Computed values

GGA-PBEsol gives Ba2CaFeO6 (space group #225) a formation energy per atom of -2.3 eV per atom. MACE-MPA-0 (machine-learned potential) predicts that the (11-20) surface plane of InO3Sc (space group #160) (film thickness 3.4 Å) has a surface energy per unit area of 0.9 J/m^2. DFT-LDA gives a thin (110)-oriented layer of ORuZr3 (thickness: approx. 9 Å, indexing: ordered cell, substitution: Hf for outermost Zr) a work function of 3.1 eV. PBEsol+U gives a neutral U interstitial in UCd2O5 (space group C2/c) (32-atom cell) a calculated energy gap between occupied and unoccupied states of 0.795 eV. HSE06 hybrid DFT predicts that Pd incorporated on the Ir sublattice (Pd_Ir) in Ir2ZnZr (space group #225) (on 1 of 16 sublattice sites) has a substitutional energy of 0.3 eV. GGA-PBEsol gives BiLaO2Se (space group #11) (remark: doubtful) a mh* (harmonic average over directions) of 0.810 m₀. PET-OMat-S (machine-learned potential) gives Al2AsInSb2 (space group #44) a formation energy per atom of -0.2 eV per atom. GGA-PBEsol gives CaIr4Si2 (space group P42/mnm) a formation energy per atom of -0.7 eV per atom. GGA-PBEsol predicts that the (100) surface plane of β-bismuth ferrite (film thickness 11.1 Å) (remark: not the ground state; doubtful) has a work function of 4.4 eV. Measurements on BiFeO3 (R3c) find a work function of 4.8 eV. r2SCAN+rVV10 gives Ca3Cu4Ni4 (space group #121) a DOS within ~0.4 eV of EF of 0.638 states/eV per atom. r2SCAN meta-GGA predicts that S2TlYb (space group #166) has a lattice parameter a of 4.043 angstrom and a c lattice constant of 20.15 angstrom. Experimentally, S2TlYb (R-3m) has a = 3.935, c = 22.47 Å (trigonal alpha-NaFeO2 type, powder diffraction). HSE06+D3 predicts that TiSn3S8 (space group P2/m) has a calculated smallest valence-to-conduction band gap at the same k-point of 1.646 eV. HSE06 hybrid DFT predicts that a neutral Pt-on-Mo antisite (Pt_Mo) (site 3 of 3) in AlMo5PtRu (space group #25) (32-site supercell, all Δμ = 0 relative to the elemental phases) (remark: doubtful: it includes the strain energy of another functional's geometry) has a formation energy E_f of 0.9 eV. HSE06 hybrid DFT predicts that Hf5Si4 (space group P41212) has a DOS within ~0.4 eV of EF of 0.405 states/eV per atom. r2SCAN meta-GGA gives AlGaNb2O8 (space group P-1) an average volume per atom of 10 Å3/atom. r2SCAN meta-GGA gives a neutral Mo-on-Nb antisite in NbMo5 (space group C2/m) (36-atom cell, Nb-rich) (remark: doubtful) a formation energy E_f of 0.3 eV.